Formula  Symmetry  Case  Method  Remark  Result  experiment
Ag2ZnSiS4  Pc  O substituting for S (site 2 of 4), 1 in 16  hybrid DFT (HSE06)  -  computed largest Eg near the Fermi energy 2.885 eV; computed occupied-unoccupied gap 2.885 eV  undoped Ag2ZnSiS4 (Pc): optical gap 3.28 eV
Cd₂SSe  I4̄2d, tetragonal  neutral interstitial He atom, 40-atom cell  HSE12  -  computed largest Eg near the Fermi energy 2.165 eV; computed occupied-unoccupied gap 2.165 eV  -
La₂TaNbO₈  P2, monoclinic  substitutional P impurity at the O site (site 1 of 4), 6.25% P  MGGAC  -  computed largest Eg near the Fermi energy 1.022 eV; computed occupied-unoccupied gap 0.838 eV  -
HBiSe2O6  Cmc21  -  DFT (LDA)  -  computed largest Eg near the Fermi energy 3.205 eV; computed occupied-unoccupied gap 3.205 eV  -
Zr₃Pd₄Sb₄  I4̄2m, tetragonal  -  EV93  -  computed largest Eg near the Fermi energy 0.748 eV; computed occupied-unoccupied gap 0.748 eV  -
Sr₃PbTe₄  Pmmm, orthorhombic  -  HSE12s  -  computed largest Eg near the Fermi energy 2.193 eV; computed occupied-unoccupied gap 2.193 eV  -
BaSr₃Ti₄O₁₂  P4/mmm, tetragonal  substitutional Ca impurity at the Sr site (site 1 of 2), 1 in 6  r2SCAN50+SOC  -  computed largest Eg near the Fermi energy 6.754 eV; computed occupied-unoccupied gap 6.754 eV  Ba0.25Sr0.75TiO3 (alloy, Pm-3m): band gap 3.4 eV (film, UV-vis spectrophotometry)
CdSnZn₂O₄  Pm, monoclinic  substitutional In impurity at the Cd site, 1 in 4  r2SCAN+D3(BJ)  doubtful: the moment doesn't fit the electron count, so bands are partly filled on this k-mesh  computed largest Eg near the Fermi energy 0.438 eV; computed occupied-unoccupied gap 0.000 eV  -
CaGa4O7  C2/c  S substituting for O (site 1 of 4), 1 in 14  GW (G0W0@r2SCAN)  -  computed largest Eg near the Fermi energy 3.942 eV; computed occupied-unoccupied gap 3.942 eV  -
In₂Ga₆Se₇S  P3m1, trigonal  -  DD-PBE0  -  computed largest Eg near the Fermi energy 1.586 eV; computed occupied-unoccupied gap 1.586 eV  -
Cd3Zn4O7  Cm  -  hybrid DFT (HSE06)  -  computed largest Eg near the Fermi energy 1.330 eV; computed occupied-unoccupied gap 1.330 eV  -
pyrite-type GeN₂  Pa3̄, cubic  substitutional F impurity at the N site, 6.25% F  TM  -  computed largest Eg near the Fermi energy 2.447 eV; computed occupied-unoccupied gap 2.447 eV  -
GaAl₂P₂Sb  Imm2, orthorhombic  substitutional Bi impurity at the Sb site, 1 in 5  B1WC  -  computed largest Eg near the Fermi energy 1.423 eV; computed occupied-unoccupied gap 1.423 eV  -
In₂MnZnF₆  Fm3̄m, cubic  substitutional Sb impurity at the Mn site, 1 in 4  mBEEF  doubtful: the moment doesn't fit the electron count, so bands are partly filled on this k-mesh  computed largest Eg near the Fermi energy 2.544 eV; computed occupied-unoccupied gap 0.000 eV  -
Na₂ZnSnTe₄  I4̄, tetragonal  substitutional In impurity at the Zn site, 1 in 4  hybrid DFT (HSE06)  -  computed largest Eg near the Fermi energy 1.795 eV; computed occupied-unoccupied gap 0.000 eV  -
In₂Ga₂SnO₈  C2/m, monoclinic  neutral antisite Sn on the Ga sublattice, 39-atom cell  r2SCAN+D3(BJ)  -  computed largest Eg near the Fermi energy 2.183 eV; computed occupied-unoccupied gap 0.000 eV  -
In₈Te₂Se₃S₃  Pm, monoclinic  -  evGW0@r2SCAN  -  computed largest Eg near the Fermi energy 1.329 eV; computed occupied-unoccupied gap 1.329 eV  -
orthorhombic LaTaO₄  -  substitutional C impurity at the O site (site 3 of 4), 1 in 16  DFT (r2SCAN)  doubtful  computed largest Eg near the Fermi energy 1.169 eV  -
CsGaSe2  C2  neutral Se vacancy (4-fold site), 32-atom cell  DD-PBE0  -  computed largest Eg near the Fermi energy 3.549 eV; computed occupied-unoccupied gap 3.549 eV  -
Ba₃NiO₄  R3̄c, rhombohedral  substitutional Zn impurity at the Ni site, 1 in 4  r2SCAN+rVV10  -  computed largest Eg near the Fermi energy 1.243 eV; computed occupied-unoccupied gap 1.243 eV  -
alpha-TeO₂  -  -  DD-RSH-CAM  -  computed largest Eg near the Fermi energy 4.884 eV; computed occupied-unoccupied gap 4.884 eV  optical gap 3.75 eV (α)
Ga4Al2PAs5  Pm  neutral Cu interstitial, 24-atom cell  DFT (r2SCAN)  -  computed largest Eg near the Fermi energy 1.123 eV; computed occupied-unoccupied gap 0.000 eV  -
In2AlN3  R3  neutral Al vacancy (site 1 of 2), 24-atom cell  hybrid DFT (HSE06)  -  computed largest Eg near the Fermi energy 0.583 eV; computed occupied-unoccupied gap 0.583 eV; net spin magnetization integrated over the cell 3 Bohr magnetons; maximum local spin moment 0.590 Bohr magnetons  -
RbCrCl₃  C2/c, monoclinic  -  RS-DDH  not the ground state  computed largest Eg near the Fermi energy 4.199 eV; computed occupied-unoccupied gap 4.199 eV; maximum local spin moment 3.598 Bohr magnetons  -